Computed values

* tetragonal vanadium boride VB (I41/amd): r²SCAN volume 9.0 Å³/atom; vs expt.: VB (Cmcm): volume = 9.16 Å³/atom (295 K, diffraction)
* rhombohedral Al3In2P2Sb3 (R3m), P = 1 GPa: PET-OMat-S (machine-learned potential) (remark: without LO-TO splitting) highest zone-center phonon frequency 425 cm-1